α-anhydrous beryllium sulfate | r2SCAN+rVV10 | hole self-trapping energy: 1.09 eV | depth of the self-trapped hole's level: 2.66 eV
Ag2BaGeS4 [#121] | r²SCAN | volume: 23.7 Å³ per atom [measured: volume 23.36 Å³/atom (diffraction)]
Li2RaBaH6 [P63/mmc] | r²SCAN | density: 4.75 g/cm³ | energy above competing phases: 12 meV/atom | cohesive energy: 2.65 eV/atom
IrY [#63], (110) surface | r2SCAN+rVV10 | work function: 2.59 eV
Y3LuSrSi4 [#59] | r²SCAN | net moment: 0.00 μB per atom
vanadium monoarsenide [#63] | r²SCAN | energy of formation: -0.66 eV per atom
HfLu2O4I2 [#164] | r2SCAN+D4 | energy of formation: -3.14 eV per atom
GaSb doped to 10^19.55 cm⁻³ with beryllium and grown at 630 °C with the anion chemical potential a fraction 0.7 of the way from the anion-poor to the anion-rich limit | HSE (33% exact exchange) defect energies in mass action | log10 of the holes per cm³: 19.55 | log10 of the compensating charge per cm³: 15.13 | log10 of the solubility per cm³: 20.01 | supersaturation: -0.205 eV
In2Ru [#225] | GGA-PBE | energy of formation: 0.13 eV per atom
CuSr2Si [#194], (0001) surface | r2SCAN+rVV10 | work function: 3.16 eV
film of TiN 2 nm thick with scandium and chlorine co-segregated at its Σ5(210) grain boundaries | GGA-PBE | solution energy of copper: 1.31 eV | migration barrier of copper: 0.714 eV | boundary energy: 0.142 J/m²
lithium selenate [#70] | r2SCAN+D4 | net moment: 0.00 μB per atom